DFT results

We ran HSE on ordered ZnSn0.5Si0.5As2 (space group No. 121) (+1.6% (001) biaxial strain) and found that its calculated bandgap energy is 0.63 eV.

We ran mBEEF on W6TiTa (space group No. 123) and found that its calculated bandgap energy is 0.00 eV.

We ran HSE on AlCsSe2 (space group No. 40) and found that its calculated bandgap energy is 3.66 eV.

We ran r2SCAN0+SOC on ordered ZnS0.75Se0.25 (space group No. 156) and found that its calculated bandgap energy is 3.64 eV.

We ran PBEsol+SOC on anti-ThCr2Si2-type BiLa2O2 and found that its calculated bandgap energy is 0.00 eV.

When SnCu3Ca2 (space group No. 166) (constrained to the Ca2Pt3Sn lattice) is calculated with HSE, the calculated bandgap energy is 0.00 eV.

We ran GGA-PBEsol on Fr4Na4Te3Se (space group I4mm) and found that its calculated bandgap energy is 1.61 eV.

We ran r²SCAN on Nb3AsP2 (space group No. 187) and found that its calculated bandgap energy is 0.00 eV.

When MnFr2I2Cl4 (space group No. 139) is calculated with HSE, the calculated bandgap energy is 1.07 eV.

When BiOI (P4/nmm) is measured, the band gap is 1.89 eV (298 K, indirect, optical absorption). When BiOI (space group No. 12) is calculated with RS-DDH, the calculated bandgap energy is 2.18 eV.

We ran HSEsol on GeSi5 (space group No. 36) and found that its calculated bandgap energy is 0.93 eV.

When ZnCu3W2 (space group No. 123) is calculated with DFT-LDA, the calculated bandgap energy is 0.00 eV.

When ZnHg2PbTe4 (space group No. 156) is calculated with HSE, the calculated bandgap energy is 0.76 eV.

We ran GGA-PBEsol on ordered Sr0.25Ca0.75O (space group No. 221) (+2% (001) biaxial strain) and found that its calculated bandgap energy is 3.08 eV.

We ran HISS on CoCuAl (space group I4mm) (-2.4% uniaxial strain along [110]) and found that its calculated bandgap energy is 0.00 eV.

In experiments on unstrained MoTe2 (2H hexagonal, P63/mmc), the band gap is 0.83 eV. When MoTe2 (space group No. 187) (+3% (0001) biaxial strain) is calculated with RS-DDH, the calculated bandgap energy is 1.03 eV.

We ran HSE03 on Ta2CSe2 (space group No. 166) and found that its calculated bandgap energy is 0.00 eV.

We ran optB88-vdW on GaNaO2 (space group No. 122) and found that its calculated bandgap energy is 2.75 eV.

We ran HSE on GaMn2Ge (space group No. 225) and found that its calculated bandgap energy is 0.00 eV.

When ordered Hg0.5Zn0.5S0.75Te0.25 (space group No. 156) is calculated with PBE0, the calculated bandgap energy is 0.59 eV.

When PbIn2ICl5 (space group No. 1) is calculated with DFT-LDA, the calculated bandgap energy is 1.89 eV.

When CoLaSb2 (space group No. 129) is calculated with PBEsol+DMFT, the calculated bandgap energy is 0.00 eV.

When ThNa2As2 (space group No. 164) (ε_biax = +2.4% in the (11-20) plane, all other strains zero) is calculated with LC-ωPBE, the calculated bandgap energy is 5.94 eV.

When PtVTi2 (space group No. 123) (constrained to the Hf2VPt lattice) is calculated with DFT-LDA, the calculated bandgap energy is 0.00 eV.